DFT results

HSE06+D3(BJ) gives C7H9NO6S (P-1) (under an applied pressure of 1.5 GPa) a theoretical band gap of 4.05 eV.
HSE06 gives AlBi2S4I (C2/m) (ε_biax = +2% in the (001) plane) a theoretical band gap of 2.22 eV.
In experiments on PbFe0.5Nb0.5O3 (perovskite, Cm), the band gap is 2.67 eV (ceramic). MVS gives NbFePb2O6 (Fm-3m) (remark: not the ground state) a theoretical band gap of 1.16 eV.
HSE12s+SOC predicts that HfTi2Si3 (C2) has a theoretical band gap of 0.00 eV.
PBEsol+D3(BJ) predicts that BiCu2LaO2Se2 (Cmm2) has a theoretical band gap of 0.84 eV.
HSE06 gives La2Zr2O7 (C2/m) (-3% biaxial strain in the (001) plane) a theoretical band gap of 5.78 eV.
r2SCAN+rVV10 gives Ge2MnSe4 (C2/m) (parallel spin configuration) a theoretical band gap of 0.00 eV.
Measurements on EuLi2GeS4 (I-42m) find a band gap of 2.54 eV (tetragonal). HSE06 predicts that EuLi2GeS4 (I-42m) has a theoretical band gap of 1.66 eV.
PBEsol+D3(BJ) predicts that Mg6SnO8 (Fm-3m) has a theoretical band gap of 3.90 eV.
MS1 predicts that TiZr2C2 (Immm) (+3% biaxial strain in the (001) plane, other dimensions held) has a theoretical band gap of 0.00 eV.
HSE06 predicts that Ti2YGe4 (Immm) has a theoretical band gap of 0.00 eV.
rSCAN gives SrBaO4 (C2/m) (under an applied pressure of 12 GPa) a theoretical band gap of 2.95 eV.
HSE06 predicts that Zn3Hg2SnTe6 (C2) has a theoretical band gap of 0.00 eV.
rev-vdW-DF2 gives Zr3TiTe8 (R-3m) (at 1 GPa) a theoretical band gap of 0.00 eV.
HISS gives CoOsZr2 (R-3m) (+3% equibiaxial strain in (110), other strain components zero) (remark: not the ground state) a theoretical band gap of 0.00 eV.
HSE06 gives Tl2LaAcTe3Se (C2/m) (+1% equibiaxial strain in (001), other strain components zero) a theoretical band gap of 1.91 eV.
optB88-vdW predicts that COTe (R3m) (at 0.5 GPa) has a theoretical band gap of 2.40 eV.
r2SCAN+rVV10 gives InScYN3 (Imm2) a theoretical band gap of 1.60 eV.
EV93 predicts that Ir3Co5Rh (Imm2) has a theoretical band gap of 0.00 eV.
vdW-DF-C09 predicts that In2ZnGeO6 (R3) has a theoretical band gap of 1.44 eV.
PBEsol+DMFT gives RuAgCo (P3m1) a theoretical band gap of 0.00 eV.
vdW-DF3-opt2 predicts that MoTaN (P4/nmm) (uniaxial strain ε = +2% along [001]) has a theoretical band gap of 0.00 eV.
PBEsol+SOC predicts that Zr6TiSc (P-6m2) has a theoretical band gap of 0.00 eV.
HSE06 gives RhNiAg2Al4 (Imm2) a theoretical band gap of 0.00 eV.
r2SCAN gives Hg3Be3SeTe5 (P3m1) (uniaxial strain ε = +2% along [0001]) a theoretical band gap of 0.00 eV.
Measurements on InPd2Hf (Heusler, Fm-3m) find a band gap of 0 eV (a metal, no gap). HSE06 gives InPd2Hf (P4/mmm) a theoretical band gap of 0.00 eV.
r2SCAN predicts that CaNbVO6 (P-1) (P-1 order with 67% unlike pairs) has a theoretical band gap of 3.04 eV.
PBEsol+DMFT gives VMo3Se4Te4 (Pm) (uniaxial strain ε = -4.5% along [010]) a theoretical band gap of 0.00 eV.
r2SCAN+rVV10 predicts that Sn4Ag2Co (C2/m) (keeping the PdAg2Sn4 lattice) has a theoretical band gap of 0.00 eV.
PBEsol gives Sn7S6Se (R-3) (keeping the Pb7S6Se lattice) a theoretical band gap of 0.00 eV.
HSE06 predicts that Sr3BaO3 (Imm2) (+1% equibiaxial strain in (001), other strain components zero) has a theoretical band gap of 0.60 eV.
PBEsol gives ZnAu2SiS2Te2 (C2) a theoretical band gap of 1.14 eV.